First-principles data

[rev-vdW-DF2] Ca3SeC3 (P-6m2) (remark: doubtful: it includes the strain energy of another functional's geometry): formation energy = -0.68 eV/atom
[PET-OMat-S (machine-learned potential)] β-cristobalite-type GeO2 (I-42d), (001) in-plane biaxial strain of +3%: average κ_L at 300 K = 15.04 W/m·K, basal-plane (⊥ c) lattice thermal conductivity at T = 300 K = 17.27 W/m·K, κ_L,c(300 K) = 10.58 W/m·K, isotropic average of the lattice thermal conductivity tensor at 300 K in the absence of isotopic disorder = 15.35 W/m·K; vs lab value: GeO2 (P42/mnm): thermal conductivity = 52.9 W/(m K) (film, 1100 nm, along c, 300 K, time-domain thermoreflectance)
[r2SCAN meta-GGA] BaZnPt2O6 (Amm2): lowest ω_opt(Γ) (< 0 if imaginary) = 83.06 cm^-1, one-third of the trace of the high-frequency dielectric tensor = 7.121, n_∞ (orientational average) = 2.668
[BEEF-vdW] MgY2SiO6 (R-3): formation energy = -3.20 eV/atom
[AM05] Y2TeH4 (R-3m): formation energy = -0.83 eV/atom
[SevenNet-0 (machine-learned potential)] RuW2N3 (Cm) (remark: without LO-TO splitting): highest phonon wavenumber at q = 0 (without LO–TO splitting) = 561 cm^-1
[r2SCAN meta-GGA] CrCdGaF6 (P312) (remark: without LO-TO splitting): highest phonon wavenumber at q = 0 (without LO–TO splitting) = 504 cm^-1
[DFT (PBEsol)] Be2Al2Si2P5N (P1), -1.2% uniaxial deformation along [100] (remark: doubtful): one-third of the trace of the high-frequency dielectric tensor = 10.04, n_∞ (orientational average) = 3.169